Calculated properties

## SnSSe (P6_3mc, hexagonal), two-dimensional crystal, 1-layer slab
rev-vdW-DF2 results
remark: doubtful
ionization potential: 6.56 eV

## GeSi2 (C2/c), (001) surface, 6.5 Å film, hydrogen-capped
AM05 results
ionization potential: 4.55 eV

## indium(III) antimonide (InSb) (Pa-3, cubic), (001) surface, film 4.0 angstroms in thickness
PBEsol results
ionization potential: 5.13 eV
lab value: InSb (F-43m): ionisation energy 4.77 eV (photothreshold)

## ZrO2, (100) film, about 9 Å thick, with Hf for the outermost Zr
LDA results
ionization potential: 5.57 eV

## (100) PbCd4Se5 surface (Imm2, orthorhombic), film 6.6 angstroms in thickness
PBE results
ionization potential: 5.19 eV

## In2TeSe (C2/m), sheet, 2 layers
rev-vdW-DF2 results
ionization potential: 5.30 eV

## (11-20) GaAl2Sb3 surface (P3m1, trigonal), film 4.4 angstroms in thickness
HSE06 results
ionization potential: 5.45 eV

## (11-20) ordered Cd0.5Hg0.5S0.5Te0.5 surface (R3m, rhombohedral), film 6.7 angstroms in thickness
PBE results
ionization potential: 5.43 eV

## (001) B1 cadmium sulphide surface, film 16.2 angstroms in thickness
HSE06 results
ionization potential: 5.58 eV
lab value: CdS (phase not stated): ionisation energy 7.26 eV (photothreshold)

## (11-20) InBPSb surface (P3m1, trigonal), film 5.9 angstroms in thickness
PBE results
ionization potential: 4.85 eV

## (0001) beta-tin(IV) nitride surface (P6_3/m, hexagonal), film 5.2 angstroms in thickness
HSE06 results
ionization potential: 6.32 eV
lab value: Sn3N4 (Fd-3m): ionisation energy 5.9 eV (film)

## Al2GaP2As (P3m1), (11-20) surface, 3.9 Å film
PBEsol results
ionization potential: 5.74 eV